Pd3Ni3Zr2 (P3m1) | r2SCAN | elastic shear modulus 84 GPa | E-modulus 219 GPa
VMn6Si11O30 (P1) | r2SCAN+U | K0 132 GPa
1T-CrTe2 (P-3m1) | r2SCAN+D4 (remark: the magnetic order is undecided) | net magnetization 0.85 μ_B/atom [measured: saturation moment per atom = 0.7 μB (magnetisation)]
CuY2KS4 (Cmcm) | r2SCAN | volumetric mass density 3.73 g/cm³ | energy above the lowest-energy combination of other phases -23 meV per atom | crystal binding energy relative to isolated atoms 5.03 eV atom⁻¹
copper(II) niobate (CuNb2O6) (Immm) | r2SCAN+U | calculated VBM–CBM gap 1.69 eV [measured: CuNb2O6 (phase not stated): band gap = 1.9 eV]
CdPd3Zr3As2 (Imm2) | r2SCAN+rVV10 | E_form -0.75 eV atom⁻¹
HfLa4N5 (R-3m), (10-14) slab | r2SCAN | E_surf 0.88 J m⁻²
HfZrWC3 (P63mc) | r2SCAN | volumetric mass density 11.53 g/cm³ | energy above the lowest-energy combination of other phases 18 meV per atom | crystal binding energy relative to isolated atoms 7.88 eV atom⁻¹ | density of states at the Fermi energy 0.02 per eV per atom
Al2CmN3 (Cmc2_1) | r2SCAN | E_form -1.53 eV atom⁻¹
LaAlBr6 (P4122) | r2SCAN | volumetric mass density 2.75 g/cm³ | energy above the lowest-energy combination of other phases 43 meV per atom | crystal binding energy relative to isolated atoms 3.69 eV atom⁻¹
calcium acetylide-II | r2SCAN | average volume per atom 16.1 Å³ per atom [measured: CaC2 (P-1): volume = 16.32 Å³/atom (diffraction)]
AgYBaTe3 (Cmcm) | r2SCAN | calculated VBM–CBM gap 1.09 eV
TaZrN2 (P6_3/mmc), (10-12) slab | r2SCAN | E_surf 1.77 J m⁻²
AlZnNbGe (I-4m2), (112) slab | PBEsol | E_surf 1.33 J m⁻²
ReCu2Br6 (Pnn2) | HSE06 | calculated direct gap Eg^dir 2.13 eV | calculated SOC-corrected band gap 2.05 eV
BAs3O6 (P-1) | HSE06 | E_form -1.51 eV atom⁻¹